At the r²SCAN level, Hf4Fe2IrRh (P4/mmm) (remark: doubtful: it includes the strain energy of another functional's geometry) shows a formation energy of -0.58 eV per atom. At the GGA-PBEsol level, SnS (P63/mmc) shows a formation energy of -0.38 eV per atom. Measurements on SnS (Pnma) find a formation enthalpy of -100 kJ/mol (298 K). At the r²SCAN level, TiWSr2O6 (C2/m, monoclinic) shows a formation energy of -3.07 eV per atom. At the optB88-vdW level, Ir2Ge3 (C2/c) (remark: doubtful: it includes the strain energy of another functional's geometry) shows a formation energy of -0.17 eV per atom. At the revTPSS level, IrFe3 (P6_3/mmc, hexagonal) (remark: doubtful: it includes the strain energy of another functional's geometry) shows a formation energy of 0.04 eV per atom. According to MACE-MPA-0 (machine-learned potential), corundum-type Nb2Mg4O9 has a formation energy of -2.85 eV per atom. In experiments on it, the formation enthalpy is -4424 kJ/mol, or -3.057 eV/atom (powder, DSC heat of reaction of MgO with Nb2O5). According to WC, AuCo4Ta (F-43m, cubic) (spins ferromagnetic) (remark: doubtful: it includes the strain energy of another functional's geometry) has a formation energy of -0.12 eV per atom. At the r²SCAN level, InGa3BP5 (R3m) shows a formation energy of -0.28 eV per atom. According to rVV10, Tl2HCl (P4/mmm, tetragonal) has a formation energy of -0.27 eV per atom. According to GGA-PBEsol, Zn3Hg3CdS7 (R3m, rhombohedral) has a formation energy of -0.48 eV per atom. At the r²SCAN level, Al5N3PAs (R3m) shows a formation energy of -0.87 eV per atom. According to r²SCAN, ordered Ba0.5Sr0.5LiSb (P-3m1, trigonal) has a formation energy of -1.15 eV per atom. At the rev-vdW-DF2 level, C4H3FeO4P (Cc, monoclinic) (remark: doubtful: it includes the strain energy of another functional's geometry) shows a formation energy of -0.55 eV per atom. According to r²SCAN-L, Pt4Ca5 (C2/m, monoclinic) (remark: doubtful: it includes the strain energy of another functional's geometry) has a formation energy of -0.91 eV per atom. According to MS-PBEl, Al3Pd4La2Si (P-4m2, tetragonal) has a formation energy of -0.91 eV per atom. According to HSE, Ba2GaVO6 (Fm-3m) has a formation energy of -2.57 eV per atom.